Calculated properties

PBE gives CoIn2Ni [P4/mmm] a calculated band gap E_g of 0.00 eV.
r2SCAN predicts that La2FeAlO6 [C2/m] has a calculated band gap E_g of 1.59 eV.
In experiments on SrTiO3 (Pm-3m), the band gap is 3.27 eV (perovskite). HSE06 predicts that cubic SrTiO3 [Pm-3m] has a calculated band gap E_g of 3.34 eV.
PBE predicts that PtNiGeSi [Pmn21] (on the lattice of PtPdGeSi) has a calculated band gap E_g of 0.00 eV.
optB86b-vdW predicts that SnSi5C6 [Cm] has a calculated band gap E_g of 2.05 eV.
PBEsol predicts that HfPtSe4 [P2/m] (-0.8% biaxial strain in the (100) plane) has a calculated band gap E_g of 0.00 eV.
revTPSS predicts that Pd5NiGe3 [Amm2] (+1.2% uniaxial strain along [010]) has a calculated band gap E_g of 0.00 eV.
PW91 predicts that Sn2GeSi [P-4m2] (-1% biaxial strain in the (001) plane) has a calculated band gap E_g of 0.00 eV.
HSE06 predicts that Sn2HfRuO6 [P4/mmm] has a calculated band gap E_g of 0.00 eV.
Experiment gives unstrained SiC (24R, R3m) a band gap of 2.73 eV (8 K, exciton energy gap). PBE gives 24R-SiC [R3m] (+0.8% biaxial strain in the (10-10) plane) a calculated band gap E_g of 1.62 eV.
HSE06@PBE predicts that CaCdHg6S8 [P-42m] (at 4 GPa) has a calculated band gap E_g of 1.15 eV.
PBEsol gives In4Al2As3Sb3 [P3m1] a calculated band gap E_g of 0.00 eV.
PBEsol predicts that Cd3SeTe2 [C222] has a calculated band gap E_g of 0.00 eV.
PBEsol gives Hf2ZrNbO8 [P-4m2] a calculated band gap E_g of 0.00 eV.
HSE06 predicts that GeBiSbSe4 [R3m] (remark: doubtful: the step to a band edge, which was taken from another method's bands, may not hold here) has a calculated band gap E_g of 0.43 eV.
LAK predicts that NaAgSc2Te2Se2 [P4/mmm] (+5.4% shear strain between [110] and [001]) has a calculated band gap E_g of 0.00 eV.
revPBE predicts that HfZrGeSiO8 [I-4] (-0.8% uniaxial strain along [001]) has a calculated band gap E_g of 4.25 eV.
In the lab, Al0.5In0.5N (alloy, wurtzite, P63mc) shows an optical gap of 2.56 eV (film, sputtered on sapphire, degenerate n-type 10^20-10^21 cm-3, Burstein-Moss shifted). PBE predicts that AlInN2 [P-4m2] has a calculated band gap E_g of 1.06 eV.
As measured, In4Te3 (In4Se3 type, orthorhombic, Pnnm) has a band gap of 0.48 eV (direct). r²SCAN+rVV10 gives In4Te3 [R-3m] a calculated band gap E_g of 0.00 eV.
PBE0+D3(BJ) gives Cu2Ti3TeP6O24 [R3] (-3% biaxial strain in the (0001) plane) a calculated band gap E_g of 2.99 eV.
Experiment gives ZrO2 (P21/c) a band gap of 5.5 eV. HSEsol predicts that ZrO2 [Pca21] has a calculated band gap E_g of 5.45 eV.
Experiment gives unstrained Mo0.5Ru0.5 (alloy) a band gap of 0 eV (a metal, no gap). PBE gives MoRu [P-6m2] (-3.6% biaxial strain in the (0001) plane) a calculated band gap E_g of 0.00 eV.
PBE0@PBE gives a two-dimensional structure of WSSe (-0.8% biaxial strain in its plane) a calculated band gap E_g of 2.96 eV.
PBEsol predicts that LiBiSe2 [P4mm] has a calculated band gap E_g of 0.00 eV.
As measured, In2S3 (γ, P-3m1) has an optical gap of 1.88 eV (300 K, As-doped, absorption). LDA gives gamma-In2S3 [P-3m1] a calculated band gap E_g of 0.32 eV.
HSE06@PBE predicts that Li2TaNbO6 [Pmm2] has a calculated band gap E_g of 3.85 eV.
rSCAN gives SrCaF4 [P4/mmm] a calculated band gap E_g of 7.36 eV.
PW91 gives W2MoC3 [P-6m2] a calculated band gap E_g of 0.00 eV.
Experiment gives CoAl (Pm-3m) at ambient pressure a band gap of 0 eV (metallic, no gap). PBE gives B2 CoAl (at 20 GPa) a calculated band gap E_g of 0.00 eV.
revTPSS predicts that Sn3PbGe4Si4 [Cm] (+1% uniaxial strain along [010]) has a calculated band gap E_g of 0.00 eV.
r2SCAN predicts that In4Ga3PAs6 [R3m] (-1.5% uniaxial strain along [0001]) has a calculated band gap E_g of 0.32 eV.
PBE predicts that Ta2NbVO10 [Pm] (+0.75% uniaxial strain along [001]) has a calculated band gap E_g of 1.52 eV.